| Compound | Symmetry | Case | observed | Functional | Remark | Result |
|---|---|---|---|---|---|---|
| NaAgIn4Pb | P4/nmm | - | - | r²SCAN+rVV10 | - | mass per unit volume 7.56 g/cm³; formation energy with respect to competing phases 25 meV per atom; E_coh 2.66 eV atom⁻¹; DOS(EF) 0.38 per eV per atom |
| Ag2ZnP2O7 | P42/mnm | - | - | r²SCAN with independent particles and HSE06's gap, at long wavelengths | - | Δn(ω→0) in the IPA 0.013; index of refraction n(λ → ∞) at the independent-particle level 1.71 |
| Dy2Ga2As | R-3m | - | - | PET-OMat | - | (∂P/∂T)_V at 300 K (MLIP) 2.57 MPa/K |
| Rb2TaO3(OH) | Cm | - | - | DD-r²SCANH with spin-orbit coupling | - | difference between the lowest direct and fundamental band gaps (E_dir − Eg) in DD-r2SCANH 0.72 eV |
| Ti4Tc | Cmcm | - | - | anisotropic Eliashberg theory in r²SCAN | - | anisotropic Migdal–Eliashberg critical temperature Tc calculated with r²SCAN 4.9 K |
| Li3GaF6 | C2/m | - | Li3GaF6 (C2/c): volume = 10.22 Å³/atom (293 K, diffraction) | r2SCAN meta-GGA | - | volume per atom 9.9 Å^3/atom |
| perovskite Sc3AlN | - | - | - | DFT (PBEsol) | - | phonon contribution to the resistivity at T = 300 K along the best-conducting axis 20.22 μΩ-cm; maximum-to-minimum directional resistivity ratio 1.00; resistivity of a square wire of width 8 nm at 300 K 50.5 μΩ-cm |
| KLiCuF5 | Amm2 | - | - | HSE06 hybrid DFT | - | computed electronic band gap 2.27 eV |
| NbS | P-6m2 | - | volume = 15.55 Å³/atom (diffraction) | r2SCAN meta-GGA | - | volume per atom 15.6 Å^3/atom |
| delafossite SmCuO2 | - | - | - | r2SCAN meta-GGA | 4f levels left out | computed electronic band gap 2.79 eV |
| CaAu2Ge2 | I4/mmm | element: Ca | - | a learned potential, harmonic, on a structure that the potential relaxed and DFT didn't | - | frequency of the softest zone-centre optic mode with a machine-learning interatomic potential (negative when imaginary) 20 cm-1; highest zone-centre mode wavenumber from an ML force field neglecting LO/TO splitting 257 cm-1; lowest vibrational wavenumber among modes that double the unit cell (machine-learned force field, negative when imaginary) 26 cm-1; largest imaginary phonon frequency from a machine-learning potential (given as negative, 0 if none) 0 cm-1; highest phonon wavenumber calculated with a machine-learning force field 260 cm-1; mean phonon frequency ⟨ω⟩ (MLIP) 120 cm-1 |
| TiH4As2O9 | I4 | - | - | r2SCAN meta-GGA | - | volume per atom 10.5 Å^3/atom |
| vacancy-ordered double perovskite Rb2PtBr6 | - | - | - | r2SCAN meta-GGA | - | formation energy per atom -1.20 eV atom⁻¹ |
| Ti2SnC MAX phase | - | - | bulk modulus = 152 GPa (MAX phase) | PBEsol, Reuss's bound at 300 K | - | PBEsol Reuss bulk modulus KR at 300 K 141.1 GPa |
| RbNa2CuCl4 | Cmcm | element: Cu | - | PBEsol, harmonic | - | lowest zone-centre optic phonon wavenumber calculated with PBEsol (negative when imaginary) -26 cm-1; highest zone-centre vibrational frequency in PBEsol neglecting LO–TO splitting 258 cm-1; PBEsol frequency of the softest cell-doubling mode (negative values denote imaginary modes) -5 cm-1; largest imaginary phonon frequency from PBEsol (shown as negative, 0 if none) -26 cm-1; maximum lattice vibrational frequency at the PBEsol level 261 cm-1 |
| Li4BaSb2 | P63/mmc | - | - | r2SCAN meta-GGA | - | net magnetic moment μ 0.00 μB/atom |